{"compound": "ordered NbP0.5As0.5", "space_group": "P-6m2", "system": "on the lattice of Cr2PAs", "method": "GGA-PBE", "mean nearest-neighbor separation [Å]": 2.452, "average distance from the Nb site to its 8 nearest neighbors [Å]": 2.543}
{"compound": "willemite-II Si3N4", "space_group": "I-43d", "system": "-1% uniaxial strain along [001]", "observed": "unstrained Si3N4 (γ, spinel, Fd-3m): band gap 5.05 eV", "method": "GFN1-xTB (tight binding)", "calculated smallest direct gap [eV]": 4.826}
{"compound": "SnCoH3", "space_group": "Cmcm", "system": "at 4 GPa", "method": "rVV10", "density of states within about 0.2 eV of the Fermi energy [states/eV per atom]": 0.386}
{"compound": "ordered Sn0.5Ge0.5S2", "space_group": "Cmmm", "method": "GGA-PBE", "density ρ [g/cc]": 3.941, "mean nearest-neighbor separation [Å]": 2.459, "a [Å]": 8.571, "b [Å]": 8.579, "lattice constant c [Å]": 3.662, "average distance from the S site to its 3 nearest neighbors [Å]": 2.522}
{"compound": "AuNiMn2Sb2", "space_group": "R3m", "system": "-1% biaxial strain in the (0001) plane", "method": "GGA-PBE", "volume [Å^3/atom]": 19.5}
{"compound": "GaHg2Ni5C2", "space_group": "P4/mbm", "method": "GGA-PBE", "total magnetic moment per atom [μB per atom]": 0.00}
{"compound": "AlBN2", "space_group": "P-6m2", "method": "HSE06 hybrid DFT", "calculated smallest direct gap [eV]": 3.671}
{"compound": "Sb3GaAs4", "space_group": "R3m", "method": "GGA-PBE", "remark": "without LO-TO splitting", "highest optical phonon frequency at Γ [cm^-1]": 272}
{"compound": "hexagonal GaInO3", "space_group": "P63/mmc", "system": "+0.5% uniaxial strain along [0001]", "method": "GGA-PBE", "strain-induced change in total energy [meV/atom]": 0.176, "uniaxial stress (tension positive) [GPa]": 1.013}
{"compound": "Tl6Cu4Ni2Pr", "space_group": "Cmm2", "method": "GGA-PBE", "volume [Å^3/atom]": 19.4}
{"compound": "ordered Cd0.2Hg0.8S0.8Te0.2", "space_group": "R3m", "method": "Stillinger-Weber (force field)", "second-order elastic constant C44 [GPa]": 20.92}
{"compound": "NbRuSr2O6", "space_group": "P4/mmm", "system": "at 4.5 GPa", "method": "GGA-PBEsol", "remark": "doubtful", "total magnetic moment per atom [μB per atom]": 0.07}
{"compound": "Al12MoTaTi2", "space_group": "P4/mmm", "method": "PET-OMat-S (machine-learned potential)", "G_Hill [GPa]": 82.15, "E_VRH [GPa]": 199.2, "second-order elastic constant C11 [GPa]": 187.7, "second-order elastic constant C12 [GPa]": 98.57, "second-order elastic constant C13 [GPa]": 57.33, "second-order elastic constant C33 [GPa]": 236.2}
{"compound": "ordered Zr0.25Hf0.75Si", "space_group": "Pm", "system": "-1.2% biaxial strain in the (001) plane", "method": "PET-OMat-S (machine-learned potential)", "volume [Å^3/atom]": 17.1}
{"compound": "fluorite-type Al2Cu", "observed": "Al2Cu (I4/mcm): bulk modulus 117 GPa (powder, equation of state fit)", "method": "GGA-PBE", "B0 [GPa]": 97}
{"compound": "C11b Cr2Al", "space_group": "I4/mmm", "method": "GGA-PBEsol", "wavenumber of the lowest-lying optical phonon at the Brillouin zone centre (negative if imaginary) [cm^-1]": 219.0}
{"compound": "ZnO", "system": "+2% uniaxial strain along [11-20]", "method": "GGA-PBE", "strain-induced change in total energy [meV/atom]": 1.731, "uniaxial stress (tension positive) [GPa]": 2.312}
{"compound": "ordered KAl1.5Ga1.5", "space_group": "R3m", "method": "GGA-PBEsol", "ΔEf [eV per atom]": 0.31}
{"compound": "HfSi2O6", "space_group": "C222", "method": "BLYP", "calculated band gap [eV]": 4.87}
{"compound": "Zn2CdO3", "space_group": "Cm", "method": "GLLB-SC", "calculated smallest direct gap [eV]": 1.563}
{"compound": "tetragonal HfO2", "system": "-1% biaxial strain in the (110) plane", "observed": "unstrained HfO2 (monoclinic, P21/c): smallest direct gap 5.61 eV (powder, 300 K, diffuse reflectance)", "method": "RPBE", "calculated smallest direct gap [eV]": 4.902}
{"compound": "KLaTi2O6", "space_group": "Fm-3m", "method": "GGA-PBEsol", "volume [Å^3/atom]": 11.7}
{"compound": "GaAuSeTe", "space_group": "P4/mmm", "method": "MACE-MPA-0 (machine-learned potential)", "B0 [GPa]": 51}
{"compound": "WReS4", "space_group": "P-6m2", "method": "GGA-PBE", "remark": "doubtful: it includes the strain energy of another functional's geometry", "ΔEf [eV per atom]": -0.56}